First-principles data

Compound; Symmetry; Case; experiment; Method; Remark; Result
orthorhombic MoTi5; Cmmm, orthorhombic; -; -; HSE06 hybrid DFT; -; electronic density of states near the Fermi level (within about 0.2 eV) 0.687 states/eV per atom
CuTaSn; P63/mmc; -; -; WC; -; electronic density of states near the Fermi level (within about 0.2 eV) 0.823 states/eV per atom
rhombohedral CuPdSr2; R3m, rhombohedral; -3% biaxial strain parallel to (11-20), zero out-of-plane strain; -; AM05; -; "electronic density of states near the Fermi level (within about 0.2 eV) 0.650 states/eV per atom; mean carrier speed at the Fermi energy 4.654 10⁵ m/s"
tetragonal Al5RhRu4; P4/mmm, tetragonal; -; -; optB88-vdW; -; electronic density of states near the Fermi level (within about 0.2 eV) 0.676 states/eV per atom
rocksalt zirconium nitride; -; (111)-plane biaxial strain: -1.5%; ZrN (Fm-3m): plasma energy = 8.08 eV (film, Drude-Lorentz fit to a published dielectric function), plasma energy = 7.66 eV (film, 295 K, Drude-Lorentz fit to published optical spectra); TM; -; "electronic density of states near the Fermi level (within about 0.2 eV) 0.325 states/eV per atom; mean carrier speed at the Fermi energy 10.05 10⁵ m/s; unscreened plasma energy averaged over polarisation directions 8.692 eV; unscreened plasma energy in the basal plane 8.704 eV; c-axis Drude plasma frequency 8.666 eV; direction-averaged resistivity scaling figure of merit (ρ0λ) 6.852 10⁻¹⁶ Ω m²"
cubic SnCrMn2; F-43m, cubic; -; -; HSE03; -; "electronic density of states near the Fermi level (within about 0.2 eV) 0.516 states/eV per atom; spin polarization near EF -51.57 %; largest local spin magnetic moment μ_spin 4.538 μB"
VPt; P4/mmm; +4.5% biaxial strain in the (100) plane, other dimensions held; -; r2SCAN meta-GGA; -; "electronic density of states near the Fermi level (within about 0.2 eV) 0.748 states/eV per atom; mean carrier speed at the Fermi energy 4.315 10⁵ m/s; energy relative to the unstrained structure 102.8 meV atom⁻¹; direction-averaged in-plane stress σip (positive for tension) 23.27 GPa"
Mn3HgS2Te2; P3m1; -; -; optB88-vdW; not the ground state; "electronic density of states near the Fermi level (within about 0.2 eV) 0.475 states/eV per atom; spin polarization near EF -74.58 %; largest local spin magnetic moment μ_spin 4.353 μB"
trigonal Sn2VS2Se4; P3m1, trigonal; same cell size and shape as TaSn2S2Se4; -; rVV10+SOC; -; "electronic density of states near the Fermi level (within about 0.2 eV) 0.483 states/eV per atom; largest local spin magnetic moment μ_spin 1.382 μB; largest orbital moment magnitude on any atom 0.035 μB"
rhombohedral BiMgAu; R-3m, rhombohedral; -; -; MS-PBEl; -; electronic density of states near the Fermi level (within about 0.2 eV) 0.405 states/eV per atom
orthorhombic Al3Rh5; Cmmm, orthorhombic; -; -; DFT (PBEsol); -; "electronic density of states near the Fermi level (within about 0.2 eV) 0.637 states/eV per atom; G_VRH 85.66 GPa; aggregate Young's modulus Y (VRH) 227.8 GPa; ν (Hill average) 0.330; polycrystalline longitudinal sound velocity 6.049 km/s; transverse acoustic velocity vT in polycrystalline form 3.048 km/s"
orthorhombic MoTa2NbB4; Amm2, orthorhombic; -; -; DFT (PBEsol); -; "electronic density of states near the Fermi level (within about 0.2 eV) 0.309 states/eV per atom; G_VRH 217.8 GPa; aggregate Young's modulus Y (VRH) 526.9 GPa; ν (Hill average) 0.209; polycrystalline longitudinal sound velocity 7.232 km/s; transverse acoustic velocity vT in polycrystalline form 4.385 km/s"
tetragonal MoVNb2; P4/mmm, tetragonal; -; -; r²SCAN+SOC; -; "electronic density of states near the Fermi level (within about 0.2 eV) 1.180 states/eV per atom; mean carrier speed at the Fermi energy 4.661 10⁵ m/s"
tetragonal Ru2GeGa; P4/mmm, tetragonal; -; -; DFT (PBEsol); -; "electronic density of states near the Fermi level (within about 0.2 eV) 0.569 states/eV per atom; mean carrier speed at the Fermi energy 4.729 10⁵ m/s; G_VRH 84.75 GPa; aggregate Young's modulus Y (VRH) 226.6 GPa; elastic constant C11 388.9 GPa; elastic constant C12 155.4 GPa"
orthorhombic W2VTi; Cmmm, orthorhombic; -; -; r²SCAN+rVV10; -; "electronic density of states near the Fermi level (within about 0.2 eV) 1.115 states/eV per atom; mean carrier speed at the Fermi energy 3.720 10⁵ m/s"
cubic InCu4Mn; F-43m, cubic; -; InCu4Mn (P63mc): ordered moment = 4.5 μB (for Mn, at 22 K, by neutron diffraction); PBEsol+SOC; -; "electronic density of states near the Fermi level (within about 0.2 eV) 0.348 states/eV per atom; largest local spin magnetic moment μ_spin 3.847 μB; largest orbital moment magnitude on any atom 0.010 μB"
tetragonal Al4Cu5W; P4/mmm, tetragonal; same cell size and shape as WRu5Al4; -; DFT (PBEsol); -; electronic density of states near the Fermi level (within about 0.2 eV) 0.322 states/eV per atom
tetragonal AlCa2Ba; P4/mmm, tetragonal; -; -; HISS+SOC; -; "electronic density of states near the Fermi level (within about 0.2 eV) 0.886 states/eV per atom; mean carrier speed at the Fermi energy 3.563 10⁵ m/s"
orthorhombic Zn2CuMg; Cmmm, orthorhombic; same cell size and shape as MgAgZn2; -; BEEF-vdW; -; "electronic density of states near the Fermi level (within about 0.2 eV) 0.322 states/eV per atom; mean carrier speed at the Fermi energy 10.13 10⁵ m/s"
Au4SnSb; P4mm; -; -; vdW-DF; -; electronic density of states near the Fermi level (within about 0.2 eV) 0.379 states/eV per atom
tetragonal RhPtMo2; P4/mmm, tetragonal; -; -; BEEF-vdW; -; "electronic density of states near the Fermi level (within about 0.2 eV) 0.771 states/eV per atom; mean carrier speed at the Fermi energy 4.387 10⁵ m/s"
L12 Ni3Pt; -; +2% biaxial strain parallel to (110), zero out-of-plane strain; -; DFT (PBEsol); -; "electronic density of states near the Fermi level (within about 0.2 eV) 1.645 states/eV per atom; mean carrier speed at the Fermi energy 2.508 10⁵ m/s; spin polarization near EF -66.78 %; largest local spin magnetic moment μ_spin 0.741 μB; energy relative to the unstrained structure 15.41 meV atom⁻¹; direction-averaged in-plane stress σip (positive for tension) 10.03 GPa"
AgCuSb; F-43m; -4.5% biaxial strain in the (001) plane, other dimensions held; -; HSE06 hybrid DFT; -; "electronic density of states near the Fermi level (within about 0.2 eV) 0.268 states/eV per atom; mean carrier speed at the Fermi energy 12.15 10⁵ m/s; energy relative to the unstrained structure 49.56 meV atom⁻¹; direction-averaged in-plane stress σip (positive for tension) -10.16 GPa"
rhombohedral Zr2GeC; R3m, rhombohedral; same cell size and shape as Ti2GeC; -; r2SCAN meta-GGA; -; "electronic density of states near the Fermi level (within about 0.2 eV) 0.363 states/eV per atom; mean carrier speed at the Fermi energy 5.650 10⁵ m/s"
trigonal Cu2HfSc2; P-3m1, trigonal; same cell size and shape as Sc2HfIr2; -; DFT-LDA; -; electronic density of states near the Fermi level (within about 0.2 eV) 1.224 states/eV per atom
monoclinic ZnGaLa; C2/m, monoclinic; -; -; DFT-LDA; -; electronic density of states near the Fermi level (within about 0.2 eV) 0.532 states/eV per atom
TiMoGe2Si2; Amm2; -1% uniaxial strain along [001]; -; SOGGA; -; "electronic density of states near the Fermi level (within about 0.2 eV) 0.410 states/eV per atom; energy relative to the unstrained structure 1.584 meV atom⁻¹; uniaxial tensile stress (negative in compression) -3.418 GPa"
orthorhombic Zr4N3; Cmmm, orthorhombic; same cell size and shape as Ti4N3; -; r2SCAN meta-GGA; -; electronic density of states near the Fermi level (within about 0.2 eV) 0.355 states/eV per atom
trigonal GaGe2SbSe5; P3m1, trigonal; -; -; rVV10; -; electronic density of states near the Fermi level (within about 0.2 eV) 0.340 states/eV per atom
hexagonal InZr3; P63/mmc, hexagonal; same cell size and shape as Ti3In; -; AM05; -; electronic density of states near the Fermi level (within about 0.2 eV) 0.772 states/eV per atom
trigonal In2Cu3Ni; P-3m1, trigonal; (10-10)-plane biaxial strain: +1.2%; -; LDA (VWN); -; electronic density of states near the Fermi level (within about 0.2 eV) 0.306 states/eV per atom
CaAgSi3; I4mm; -; -; DFT-LDA; -; electronic density of states near the Fermi level (within about 0.2 eV) 0.223 states/eV per atom